DFT results

compound, symmetry, system, theory, remark, result, observed
NbPt3Ru6Ta2, C2/m, at 4 GPa, HSEsol, -, theoretical electronic band gap 0.00 eV, -
GaLiO4Zn2, I-42m, -, GGA-PBEsol, -, θD from the mean sound velocity 434.1 K, -
HfS6Ti2, R-3, -, r²SCAN+D3(BJ), -, crystallographic density Dx 4.269 g cm⁻³; mean nearest-neighbour (NN) spacing 2.440 Å; cell parameter a 6.035 Å; lattice constant c 17.26 Å; mean Ti-site bond distance (CN = 6) 2.431 Å, -
HInSnSr, P3m1, -, MACE-MPA-0 (machine-learned potential), -, min. optical phonon freq. at Γ (imag. as negative) 88.06 cm⁻¹, -
Al2OsTi, F-43m, -, vdW-DF-C09, doubtful: it includes the strain energy of another functional's geometry, heat of formation -0.51 eV/atom, -
AgAuSn8, C222, -2% biaxial strain in the (100) plane, GGA-PBEsol, doubtful, energy difference ΔE with respect to the unstrained lattice 5.298 meV/atom, -
K2LiNaTe2, P-4m2, -, DFT-LDA, -, me* 0.22 m_0, -
MgPt6Si, P4/mmm, -, r²SCAN, -, heat of formation -0.50 eV/atom, -
AlAsN2Zr4, P-6m2, -, r²SCAN, -, mean density of states in a window of roughly ±0.2 eV centred on EF 0.326 states/eV per atom, -
SrRh2B2N, I4/mmm, -, HSEsol, -, bulk elastic modulus 202 GPa, -
vacancy-ordered double perovskite Cs2SnBr6, Fm-3m, -, r²SCAN, -, volume per atom 36.8 Å3/atom, -
TaW4, I4/m, -, EAM (force field), without LO-TO splitting, top zone-centre optical mode 207 cm⁻¹, -
AgSn2, P63/mmc, -, GGA-PBEsol, -, ρ0 × λ (∥ c) 8.973 10⁻¹⁶ Ω m², -
KRbGa2Te4, I422, -, r²SCANh, -, volume per atom 33.6 Å3/atom, -
V2MoPd, P4/mmm, -, PET-MAD-S 1.6 (machine-learned potential), -, elastic stiffness coefficient c44 94.43 GPa; Poisson's ratio νH in the Hill approximation 0.310; polycrystalline longitudinal sound velocity 5.791 km s⁻¹; vt (polycrystal) 3.039 km s⁻¹; θD from the mean sound velocity 417.0 K, -
BrClH2O2PbSr, Cm, "+3% uniaxial strain along [100], other dimensions held", r²SCAN, -, static dielectric constant 13.2, -
L12 Pt3Ag, Pm-3m, +1% uniaxial strain along [110], r²SCAN, -, crystallographic density Dx 18.36 g cm⁻³; mean nearest-neighbour (NN) spacing 2.803 Å; minimum first-shell distance around Ag 2.803 Å; longest Ag bond length in the first coordination shell 2.834 Å; average transverse strain -0.367 %, -
manganese diantimonide (MnSb2), I4/mcm, -, HISS, -, volume per atom 23.4 Å3/atom, -
TeF6, Im-3m, at 8 GPa, r²SCAN+D3(BJ), -, min. optical phonon freq. at Γ (imag. as negative) -127.3 cm⁻¹, -
AgGaZn2, R3m, +1.12% shear strain between [1-100] and [11-20], N12, -, theoretical electronic band gap 0.00 eV, -
Ge3In2K2O12Si, P1, -, GGA-PBEsol, doubtful, harmonic average of the effective mass of holes over crystal directions 4.396 m_0, -
CuMoNi, P-6m2, -, DFT-LDA, -, mean density of states in a window of roughly ±0.2 eV centred on EF 0.375 states/eV per atom; Fermi-surface average of vF 4.779 10⁵ m/s, -
Au2ClCs3, Immm, -, r²SCAN, -, theoretical minimum vertical band gap 2.940 eV, -
MgO2Zn, Cmmm, "+1.5% biaxial strain in the (001) plane, other dimensions held", r²SCAN0, -, theoretical minimum vertical band gap 4.739 eV, "MgO2Zn (alloy, P63mc): band gap 4.5 eV (film)"
LaLuNb2O8, I-4, on the lattice of LaScNb2O8, MVS, -, theoretical minimum vertical band gap 4.729 eV, -
PdPtTa2, Cmmm, "+1.5% biaxial strain in the (001) plane, other dimensions held", PET-OMat-S (machine-learned potential), -, min. optical phonon freq. at Γ (imag. as negative) 63.23 cm⁻¹, -
CaH4KRb, I4mm, +3.6% shear strain between [001] and [100], SevenNet-l3i5 (machine-learned potential), -, energy difference ΔE with respect to the unstrained lattice 1.125 meV/atom; τ 0.479 GPa, -
Au5SrZn, I-4m2, -, GGA-PBEsol, -, bulk resistivity at room temperature 24.5 μΩ-cm, -
AgNbTiW, Pmmm, -, GGA-PBEsol, -, volume per atom 16.3 Å3/atom, -
Ga2InZr, I-4m2, on the lattice of ZrInAl2, r²SCAN, -, theoretical electronic band gap 0.00 eV, -
α-GeTe, R3m, +2% uniaxial strain along [11-20], WC, -, energy difference ΔE with respect to the unstrained lattice 2.381 meV/atom; tension-positive uniaxial stress 1.533 GPa, -
AlCu2InS3Se, P1, -, GGA-PBEsol, doubtful, static dielectric constant 11.4, -